First-principles data

GGA-PBEsol gives K₂Hf₂O₅ [Pnna] a volume of 15 Å³/atom.

GGA-PBEsol predicts that PbCdTe₂ [P3m1] has a volume of 39 Å³/atom.

LAK gives ordered PbZr₀.₅Ti₀.₅O₃ [Imm2] a volume of 14 Å³/atom.

optB88-vdW gives SiGe [R-3m] (+1.5% biaxial strain in the (0001) plane) a volume of 23 Å³/atom.

rev-vdW-DF2 predicts that ordered Sn₀.₅Ge₀.₅Se₀.₅Te₀.₅ [Pm] has a volume of 28 Å³/atom.

DFT-LDA gives Pb₂NbTiO₆ [P4/mmm] (+1.2% (110) biaxial strain) a volume of 13 Å³/atom.

DFT-LDA predicts that cadmium(II) selenide (CdSe) [Fm3̄m] has a volume of 22 Å³/atom. In the lab, CdSe (P63mc) shows a volume of 28.05 Å³/atom (diffraction).

r²SCAN gives brownmillerite Sr₂In₂O₅ [Ima2] (+1.6% uniaxial strain parallel to [100]) a volume of 16 Å³/atom. Experimentally, unstrained Sr2In2O5 (Ima2) has a volume of 15.46 Å³/atom (diffraction).

GGA-PBEsol predicts that TaTi3Si3Ge [Pm] has a volume of 15 Å³/atom.

rev-vdW-DF2 predicts that AlTlNP [P3m1] has a volume of 18 Å³/atom.

PET-OMat-S (machine-learned potential) gives ordered Ta₀.₅Nb₀.₅C [P6̄] (+0.75% uniaxial strain parallel to [0001]) a volume of 12 Å³/atom.

GGA-PBE gives In₃PSb₂ [I4/mmm] a volume of 27 Å³/atom.

GGA-PBEsol gives Tl₂CdGeTe₄ [I4̄2m] a volume of 30 Å³/atom. Experiment gives it a volume of 31.08 Å³/atom (175 K, diffraction).

SevenNet-0 (machine-learned potential) predicts that BaPbZr2O6 [Pmm2] (-1% uniaxial strain along [010]) has a volume of 15 Å³/atom.

PET-OMat-S (machine-learned potential) gives ordered YSc₀.₅In₀.₅N₂ [R3m] (+0.5% (112̄0) biaxial strain) a volume of 14 Å³/atom.

GGA-PBEsol predicts that TaZr₂N₃ [I4/mmm] (+3% uniaxial strain parallel to [100]) has a volume of 11 Å³/atom.

rev-vdW-DF2 gives germanium(II) sulfide (GeS) [P6₃/mmc] a volume of 20 Å³/atom. Experiment gives GeS (Pnma) a volume of 20.54 Å³/atom (diffraction).

r²SCAN predicts that silicon(IV) sulfide (SiS₂) [P4₂/mnm] has a volume of 18 Å³/atom. As measured, SiS2 (I-42d) has a volume of 21.34 Å³/atom (diffraction).

GFN1-xTB (tight binding) gives wurtzite GaAs [P63mc] (at 2 GPa) a volume of 23 Å³/atom. Measurements on GaAs (F-43m) at ambient pressure find a volume of 22.59 Å³/atom (diffraction).

PBE+D3(BJ) gives ScBN₂ [R3] a volume of 12 Å³/atom.

PET-OMAD-S (machine-learned potential) predicts that In5AlP3As3 [P3m1] has a volume of 26 Å³/atom.

r²SCAN+rVV10 gives hafnium(IV) telluride (HfTe₂) [P6₃mc] a volume of 31 Å³/atom.

optB88-vdW predicts that Ruddlesden-Popper Ba2SnO4 [I4/mmm] has a volume of 17 Å³/atom. As measured, it has a volume of 16.17 Å³/atom (diffraction).

PBE+D3(BJ) predicts that ordered MoS₁.₅Se₀.₅ [P3m1] (+3.6% uniaxial strain parallel to [11̄00]) has a volume of 18 Å³/atom.